Simulation summary

Task: estimate the HSE06 result for V₄O₃F₉ [P1].
Answer: theoretical least direct gap 2.36 eV

In experiments on Y2Ti2O5S2 (I4/mmm), the band gap is 1.9 eV.
Q: What does HSE06 give for Y₂Ti₂O₅S₂ [I4/mmm]?
A: The theoretical least direct gap is 1.96 eV and the theoretical band gap with spin-orbit coupling is 1.92 eV.

Task: estimate the HSE06 result for Na2CeMgTe4 [P2/m].
Answer: theoretical least direct gap 1.31 eV, theoretical band gap with spin-orbit coupling 0.98 eV and theoretical least direct gap with spin-orbit coupling 1.15 eV

Q: What does HSE06 give for SrB₂O₄ [P2₁/c]?
A: The theoretical least direct gap is 8.09 eV and the theoretical band gap with spin-orbit coupling is 8.09 eV.

Q: What does HSE06 give for BaB₅O₇F₃ [Cmc2₁]?
A: The theoretical least direct gap is 8.48 eV and the theoretical band gap with spin-orbit coupling is 8.48 eV.

Q: What does r2SCAN+rVV10 give for C₁₆H₁₈Br₂N₂Zn [P2₁/m]?
A: The theoretical least direct gap is 1.95 eV.

Q: What does r2SCAN+rVV10 give for Cs₃Sm₂DySe₆ [C2/m] (remark: 4f levels left out)?
A: The theoretical least direct gap is 2.47 eV.

Q: What does HSE06 give for LaIrF₆ [P3̄1c]?
A: The theoretical least direct gap is 4.63 eV, the theoretical band gap with spin-orbit coupling is 4.30 eV and the theoretical least direct gap with spin-orbit coupling is 4.32 eV.

Task: estimate the HSE06 result for AuGaS₂ [Pc].
Answer: theoretical least direct gap 2.03 eV, theoretical band gap with spin-orbit coupling 1.92 eV and theoretical least direct gap with spin-orbit coupling 1.99 eV

Q: What does HSE06 give for BiVO₄ [C2]?
A: The theoretical least direct gap is 4.38 eV, the theoretical band gap with spin-orbit coupling is 3.88 eV and the theoretical least direct gap with spin-orbit coupling is 4.04 eV.

Q: What does r2SCAN+rVV10 give for C₁₂H₁₄N₄ [P1̄]?
A: The theoretical least direct gap is 2.48 eV.

Task: estimate the HSE06 result for TlCdMnCl₅ [C2/c].
Answer: theoretical least direct gap 4.68 eV and theoretical band gap with spin-orbit coupling 4.59 eV

Q: What does HSE06 give for Rb₃Ac₂ScS₆ [C2/m]?
A: The theoretical least direct gap is 3.56 eV, the theoretical band gap with spin-orbit coupling is 3.33 eV and the theoretical least direct gap with spin-orbit coupling is 3.47 eV.

Task: estimate the r2SCAN result for Sr₂AcTaN₄ [Pmn2₁].
Answer: theoretical least direct gap 1.93 eV and theoretical band gap with spin-orbit coupling 1.87 eV

Q: What does HSE06 give for Tl2NpPu2S6 [C2/m]?
A: The theoretical least direct gap is 1.85 eV.

Task: estimate the HSE06 result for PaMo₅O₁₆ [P2].
Answer: theoretical least direct gap 1.81 eV

Q: What does HSE06 give for Rb₃AcNp₂S₆ [C2/m]?
A: The theoretical least direct gap is 1.96 eV.

Q: What does HSE06 give for tetragonal BaPbO₃?
A: The theoretical least direct gap is 0.34 eV, the theoretical band gap with spin-orbit coupling is 0.32 eV and the theoretical least direct gap with spin-orbit coupling is 0.32 eV.

Q: What does HSE06 give for SbCl₅ [P6₃/mmc]?
A: The theoretical least direct gap is 2.85 eV, the theoretical band gap with spin-orbit coupling is 2.83 eV and the theoretical least direct gap with spin-orbit coupling is 2.83 eV.

Task: estimate the HSE06 result for CsMgSbCl₆ [P312].
Answer: theoretical least direct gap 4.44 eV, theoretical band gap with spin-orbit coupling 4.09 eV and theoretical least direct gap with spin-orbit coupling 4.10 eV

Q: What does HSE06 give for Ba₃Co₂RuO₉ [Cm]?
A: The theoretical least direct gap is 2.69 eV.

Q: What does HSE06 give for AuPS₂ [Cm]?
A: The theoretical least direct gap is 1.22 eV, the theoretical band gap with spin-orbit coupling is 0.97 eV and the theoretical least direct gap with spin-orbit coupling is 1.20 eV.

Q: What does HSE06 give for RbTl(BF₄)₂ [R3̄m]?
A: The theoretical least direct gap is 7.63 eV, the theoretical band gap with spin-orbit coupling is 6.80 eV and the theoretical least direct gap with spin-orbit coupling is 7.32 eV.

Q: What does HSE06 give for LiFeSi₂O₆ pyroxene [P2₁/c]?
A: The theoretical least direct gap is 4.10 eV.

Task: estimate the HSE06 result for Pd(AsF6)2 [P-1].
Answer: theoretical least direct gap 2.97 eV and theoretical band gap with spin-orbit coupling 2.95 eV

Q: What does HSE06 give for EuCrO₃ [Pnma]?
A: The theoretical least direct gap is 1.76 eV.

Task: estimate the HSE06 result for AgPdF₄ [C2/m].
Answer: theoretical least direct gap 1.53 eV

Q: What does HSE06 give for Cs₃BP₂ [C2/c]?
A: The theoretical least direct gap is 2.56 eV and the theoretical band gap with spin-orbit coupling is 2.50 eV.

Task: estimate the HSE06 result for C5H5Cs [Pnma].
Answer: theoretical least direct gap 5.06 eV and theoretical band gap with spin-orbit coupling 5.04 eV

Task: estimate the r2SCAN+rVV10 result for Li₂AcPuSe₄ [P2/m].
Answer: theoretical least direct gap 0.80 eV and theoretical band gap with spin-orbit coupling 0.77 eV

Experiment gives MgZn2O3 (alloy, P63mc) a band gap of 3.99 eV (film, optical transmission).
Q: What does HSE06 give for MgZn2O3 [P-3m1]?
A: The theoretical least direct gap is 3.76 eV and the theoretical band gap with spin-orbit coupling is 3.75 eV.

Q: What does GW (G0W0 from r2SCAN) give for RuC₄O₄ [Ibam]?
A: The theoretical least direct gap is 3.90 eV, the quasiparticle weight at valence top is 0.78, the quasiparticle weight at conduction bottom is 0.75, the theoretical band gap with spin-orbit coupling is 3.55 eV and the theoretical least direct gap with spin-orbit coupling is 3.90 eV.